crystal	symmetry	case	theory	remark	result	experimental value
trigonal GaAlCu2O4	P-3m1	-	DFT (r2SCAN)	doubtful	hole mass (harmonic mean over directions) 4.178 m_e	-
orthorhombic Cu5IrWTi3	Amm2	at a pressure of 2 GPa	DFT (PBEsol)	-	volume 13.3 Å³ per atom	-
monoclinic Ge3C	C2/m	-	DFT (r2SCAN)	doubtful: it includes the strain energy of another functional's geometry	energy of formation 0.58 eV per atom	-
rhombohedral LiYH2F2	R3m	-	SevenNet-l3i5+D3(BJ) (machine-learned potential)	-	energy of formation -1.95 eV per atom	-
HfN	Fm-3m	on the lattice of TiN	DFT (r2SCAN)	-	density of states within about 0.2 eV of the Fermi level 0.238 states/eV per atom; mean Fermi velocity 13.20 10⁵ m/s	-
chalcopyrite silver gallium ditelluride	-	-	DFT (PBE)	-	volume 31.6 Å³ per atom	volume = 29.51 Å³/atom (diffraction)
tetragonal NbTaNa2O6	P4/mmm	-	revPBE	doubtful: it includes the strain energy of another functional's geometry	energy relative to the P4mm structure 4.45 meV/atom	-
Pd5ZnBr2	-	2D sheet	DFT (PBE)	-	density of states within about 0.2 eV of the Fermi level 0.823 states/eV per atom	-
cubic Al3S4	Fd-3m	-	revPBE	-	density of states within about 0.4 eV of the Fermi level 0.236 states/eV per atom	-
tetragonal MgAlCH	P4/mmm	uniaxially strained by +1.5% along [110]	DFT (PBEsol)	-	density of states within about 0.2 eV of the Fermi level 0.112 states/eV per atom; energy relative to the unstrained cell 0.957 meV/atom; uniaxial stress, positive in tension 2.087 GPa	-
monoclinic ordered NbAs0.25P0.75	C2	+2.25% (010) biaxial strain	DFT (PBEsol)	-	lattice constant a 4.844 Å; lattice constant b 11.14 Å; lattice constant c 4.844 Å; density 6.856 g/cm³; mean distance to the nearest neighbour 2.544 Å; shortest distance from P to its first shell of neighbours 2.521 Å	-
rock-salt strontia	Fm-3m	at a pressure of 8 GPa	DFT (r2SCAN)	-	volume 16.1 Å³ per atom	SrO (Fm-3m) at ambient pressure: volume = 17.18 Å³/atom (diffraction)
rhombohedral ordered Ga0.5Al1.5S3	R-3	-	DFT (PBEsol)	-	energy of formation -0.96 eV per atom	-
MoS2	-	sheet, -0.8% uniaxial strain in its plane, at right angles to a shortest lattice vector	REBO (force field)	without LO-TO splitting	top optical phonon 503 cm⁻¹	-
tetragonal TiHfPb2O6	P4/mmm	-	DFT (PBE)	-	lattice constant a 5.733 Å; lattice constant c 4.093 Å; density 9.094 g/cm³; mean distance to the nearest neighbour 2.171 Å	-
InVO3	R3c	-1.2% uniaxial strain along [0001]	LAK	-	density of states within about 0.2 eV of the Fermi level 0.096 states/eV per atom; spin polarisation near the Fermi level 99.83 %; largest spin moment on one atom 1.835 μB	-
monoclinic ordered WS0.5Se1.5	C2/m	strained +3% in shear between [010] and [100]	r²SCAN+D3(BJ)	-	mean distance to the nearest neighbour 2.466 Å; shortest distance from W to its first shell of neighbours 2.405 Å; longest distance from W to its first shell of neighbours 2.536 Å	-
hexagonal WVS4	P-6m2	-	PBE+D3(BJ)	-	density of states within about 0.2 eV of the Fermi level 0.304 states/eV per atom; spin polarisation near the Fermi level -36.78 %; largest spin moment on one atom 0.694 μB	-
tetragonal Pb3S2Te	I4/mmm	-	DFT (LDA)	-	volume 27.5 Å³ per atom	-
boron nitride (BN)	-	2D sheet, under an in-plane biaxial strain of +0.75%	GFN1-xTB (tight binding)	-	lowest optical phonon at the zone centre (negative if imaginary) 701.8 cm⁻¹	-
orthorhombic Sn8AgNi	C222	-	DFT (r2SCAN)	-	density of states within about 0.2 eV of the Fermi level 0.386 states/eV per atom	-
hexagonal perovskite Ru2Ba3NaO9	-	-	DFT (PBE)	not the ground state	largest spin moment on one atom 1.127 μB	-
orthorhombic tridymite (silicon dioxide)	C2221	uniaxially strained by +1.6% along [100]	AM05	without LO-TO splitting	top optical phonon 1210 cm⁻¹	unstrained SiO2 (P42/mnm): highest zone-centre phonon = 966.2 cm⁻¹ (Raman)
RuFe	R-3m	-	SevenNet-0 (machine-learned potential)	not the ground state; without LO-TO splitting	top optical phonon 239 cm⁻¹	-